Calculated properties

Q: What does r²SCAN+D3(BJ) give for Cu2ThBa2Se5 (C2/m)?
A: The computed largest energy gap near the Fermi level is 0.892 eV and the computed energy gap between occupied and unoccupied states is 0.892 eV.

Q: What does r²SCAN+rVV10 give for alpha-rhombohedral elemental boron?
A: The computed largest energy gap near the Fermi level is 1.575 eV and the computed energy gap between occupied and unoccupied states is 1.575 eV.
In the lab, B (phase not stated) shows a band gap of 1.6 eV (298 K, indirect).

Task: estimate the DFT-r2SCAN result for a neutral interstitial Cu atom (Cu_i) in scandium sesquitelluride (P-1) (30 atoms/cell).
Answer: computed largest energy gap near the Fermi level 0.506 eV and computed energy gap between occupied and unoccupied states 0.000 eV

Task: estimate the r²SCANh result for a substitutional Sb impurity at the Te site (Sb_Te) (site 2 of 2) in Ba4SeTe3 (Pmmm) (substitution level 1/12).
Answer: computed largest energy gap near the Fermi level 1.078 eV, total spin moment ms of the cell 1 μB and largest atomic spin magnetic moment 0.589 μB

Task: estimate the rVV10 result for a substitutional Sr impurity at the Bi site (Sr_Bi) in rhombohedral dibismuth triselenide (R-3m) (substitution level 1/14).
Answer: computed largest energy gap near the Fermi level 0.434 eV and computed energy gap between occupied and unoccupied states 0.000 eV
As measured, undoped Bi2Se3 (tetradymite, R-3m) has a band gap of 0.27 eV (298 K).

Q: What does DFT-HSE06 give for Ca2SbAt (R-3m)?
A: The computed largest energy gap near the Fermi level is 1.742 eV and the computed energy gap between occupied and unoccupied states is 1.742 eV.

Q: What does sX-LDA give for trigonal lithium metaniobate?
A: The computed largest energy gap near the Fermi level is 4.887 eV and the computed energy gap between occupied and unoccupied states is 4.887 eV.
Measurements on it find a band gap of 4.0 eV (approximate value).

Q: What does DFT-HSE06 give for Ca substituting for Cu in stannite Cu2CdSiTe4 (I-42m) (1 in 8)?
A: The computed largest energy gap near the Fermi level is 1.092 eV and the computed energy gap between occupied and unoccupied states is 0.000 eV.

Task: estimate the DFT-PBEsol result for a substitutional Si impurity at the Ga site (Si_Ga) in GaRb3F6 (P-1) (substitution level 1/4).
Answer: computed largest energy gap near the Fermi level 5.680 eV and computed energy gap between occupied and unoccupied states 0.000 eV

Task: estimate the revTPSS result for Ca3MgO4 (P4/mmm).
Answer: computed largest energy gap near the Fermi level 3.912 eV and computed energy gap between occupied and unoccupied states 3.912 eV

Task: estimate the r²SCAN+D3(BJ) result for a substitutional Sn impurity at the Ge site (Sn_Ge) in calcium metagermanate perovskite (Pnma) (substitution level 1/8).
Answer: computed largest energy gap near the Fermi level 3.012 eV and computed energy gap between occupied and unoccupied states 3.012 eV

Q: What does mBJ give for Sb substituting for Ti in CaPd3Ti4O12 (Im-3) (1 in 8)?
A: The computed largest energy gap near the Fermi level is 1.043 eV and the computed energy gap between occupied and unoccupied states is 0.000 eV.

Q: What does DFT-HSE06 give for Sc5AlN6 (Cmmm)?
A: The computed largest energy gap near the Fermi level is 1.192 eV and the computed energy gap between occupied and unoccupied states is 1.192 eV.

Task: estimate the DFT-HSE06 result for a substitutional Ta impurity at the Ti site (Ta_Ti) in orthorhombic perovskite calcium titanium trioxide (doped with 25% tantalum) (remark: doubtful: the moment doesn't fit the electron count, so bands are partly filled on this k-mesh).
Answer: computed largest energy gap near the Fermi level 3.709 eV, computed energy gap between occupied and unoccupied states 0.000 eV, total spin moment ms of the cell 0.750 μB and largest atomic spin magnetic moment 0.256 μB
When undoped CaTiO3 (orthorhombic perovskite, Pnma) is measured, the band gap is 3.5 eV.

Q: What does DFT-HSE06 give for a substitutional As impurity at the Te site (As_Te) in CdAg2SiSe2Te2 (Fmm2) (substitution level 1/8)?
A: The computed largest energy gap near the Fermi level is 0.593 eV and the computed energy gap between occupied and unoccupied states is 0.000 eV.

Task: estimate the r²SCANh result for chalcopyrite silver thioaluminate (I-42d).
Answer: computed largest energy gap near the Fermi level 3.206 eV and computed energy gap between occupied and unoccupied states 3.206 eV
When AgAlS2 (I-42d) is measured, the band gap is 3.13 eV (single crystal, room-temperature gap).

Task: estimate the DFT-r2SCAN result for Na substituting for Ge in alpha-GeTe (R3m) (1 in 16).
Answer: computed largest energy gap near the Fermi level 0.651 eV and computed energy gap between occupied and unoccupied states 0.000 eV
In the lab, undoped GeTe (R3m) shows an optical gap of 0.5 eV.

Q: What does MS-PBEl give for a substitutional Zn impurity at the Ga site (Zn_Ga) (site 4 of 4) in AlGa4P4Sb (Cm) (substitution level 1/12)?
A: The computed largest energy gap near the Fermi level is 0.958 eV and the computed energy gap between occupied and unoccupied states is 0.000 eV.

Q: What does DFT-r2SCAN give for Zn substituting for Ag in BaAgTeF (P4/nmm) (1 in 8)?
A: The computed largest energy gap near the Fermi level is 1.675 eV and the computed energy gap between occupied and unoccupied states is 0.000 eV.

Task: estimate the GW (G0W0 from r²SCAN) result for caesium hexachloroantimonate (R-3) (remark: doubtful).
Answer: computed largest energy gap near the Fermi level 4.817 eV

Task: estimate the DFT-HSE06 result for InBa3Se4Br (Fmmm).
Answer: computed largest energy gap near the Fermi level 3.187 eV and computed energy gap between occupied and unoccupied states 3.187 eV

Q: What does DFT-PBEsol give for a substitutional In impurity at the Sn site (In_Sn) in SnLa2SrO6 (P21/c) (substitution level 1/4)?
A: The computed largest energy gap near the Fermi level is 2.021 eV and the computed energy gap between occupied and unoccupied states is 0.000 eV.

Q: What does HISS give for a substitutional Br impurity at the Cl site (Br_Cl) in ZrICl (C2/m) (doped with 5.56% bromine)?
A: The computed largest energy gap near the Fermi level is 1.224 eV and the computed energy gap between occupied and unoccupied states is 1.224 eV.

Task: estimate the DFT-PBEsol result for a neutral interstitial O atom (O_i) in Na2B2Se7 (P-1) (44 atoms/cell).
Answer: computed largest energy gap near the Fermi level 1.398 eV and computed energy gap between occupied and unoccupied states 1.398 eV